According to r2SCAN meta-GGA, AgHg2GaS4 [I-42m, #121] ((001) biaxial strain, ε = +1%) (remark: without LO-TO splitting) has an ω_max(Γ) of 332 1/cm.

According to r2SCAN meta-GGA, SrPbSeO6 [P312, #149] (remark: without LO-TO splitting) has an ω_max(Γ) of 669 1/cm.

At the DFT (PBEsol) level, Au5InSb [P4/mmm, #123] (remark: without LO-TO splitting) shows an ω_max(Γ) of 141 1/cm.

According to HSE06 hybrid DFT, rhombohedral aluminum carbide (+5.4% shear, axes [0001] and [11-20]) (remark: without LO-TO splitting) has an ω_max(Γ) of 888 1/cm. Experiment gives unstrained Al4C3 (R-3m) a highest zone-centre phonon of 864.4 cm⁻¹ (powder, Raman).

According to HSE06 hybrid DFT, KRb3Cl4F4 [Amm2] (+1.8% shear strain between [001] and [100]) (remark: without LO-TO splitting) has an ω_max(Γ) of 484 1/cm.

At the r2SCAN meta-GGA level, SnGe4SSe4 [R3m, #160] (-2% strain applied along the [0001] axis) (remark: without LO-TO splitting) shows an ω_max(Γ) of 252 1/cm.

According to HSE06 hybrid DFT, NiPt [R-3m, #166] ((10-10) biaxial strain, ε = +2.25%) (remark: without LO-TO splitting) has an ω_max(Γ) of 200 1/cm.

At the SevenNet-l3i5 (machine-learned potential) level, MgSc3O [Pm-3m, #221] (+4.5% shear, axes [110] and [001]) (remark: without LO-TO splitting) shows an ω_max(Γ) of 305 1/cm.

At the DFT-LDA level, CaLi [Pm-3m, #221] (remark: without LO-TO splitting) shows an ω_max(Γ) of 270 1/cm.

According to DFT (PBEsol), Ga3In2Bi5 [I-4m2] (+2.4% biaxial strain in the (100) plane, other dimensions held) (remark: without LO-TO splitting) has an ω_max(Γ) of 170 1/cm.

According to PET-OMat-S (machine-learned potential), NbW [Fd-3m, #227] (remark: without LO-TO splitting) has an ω_max(Γ) of 243 1/cm.

At the optPBE-vdW level, KCdSbCl6 [P312, #149] (-3% biaxial strain in (0001), no Poisson relaxation) (remark: without LO-TO splitting) shows an ω_max(Γ) of 253 1/cm.

At the DFT (PBEsol) level, Ta2SiB [P63/mmc, #194] (remark: without LO-TO splitting) shows an ω_max(Γ) of 669 1/cm.

At the r2SCAN meta-GGA level, Ni6In2N [Fm-3m, #225] (remark: without LO-TO splitting) shows an ω_max(Γ) of 564 1/cm.

According to DFT (PBEsol), In3AlAs4 [Pmm2] (remark: without LO-TO splitting) has an ω_max(Γ) of 339 1/cm.

According to MACE-MPA-0 (machine-learned potential), Ba2MnTeO6 [Fm-3m, #225] (remark: not the ground state; without LO-TO splitting) has an ω_max(Γ) of 670 1/cm.

According to DFT (PBEsol), MgAl2GeO6 [R3, #146] (remark: without LO-TO splitting) has an ω_max(Γ) of 715 1/cm.

At the DFT (PBEsol) level, dihafnium silicide [I4/mcm, #140] (+2.4% biaxial strain in (001), no Poisson relaxation) (remark: without LO-TO splitting) shows an ω_max(Γ) of 339 1/cm.

At the HSE06+D3(BJ) level, CsTaOBrCl3 [P1, #1] (remark: without LO-TO splitting) shows an ω_max(Γ) of 646 1/cm.

At the rVV10 level, ZrHf2S2Se4 [C2/m, #12] (remark: without LO-TO splitting) shows an ω_max(Γ) of 295 1/cm.

At the r2SCAN meta-GGA level, FrCdCl3 [Pm-3m] (+2.25% shear strain between [110] and [001]) (remark: without LO-TO splitting) shows an ω_max(Γ) of 223 1/cm.

According to DFT (PBEsol), Ca4PCl5 [C2/m, #12] (+1% strain applied along the [100] axis) (remark: without LO-TO splitting) has an ω_max(Γ) of 292 1/cm.

According to DFT (PBEsol), Cs2Y2S3Te [P3m1, #156] ((0001) biaxial strain, ε = -1.5%) (remark: without LO-TO splitting) has an ω_max(Γ) of 290 1/cm.

At the r2SCAN meta-GGA level, potassium lanthanum sulfide [R-3m, #166] (-1.5% strain applied along the [1-100] axis) (remark: without LO-TO splitting) shows an ω_max(Γ) of 246 1/cm.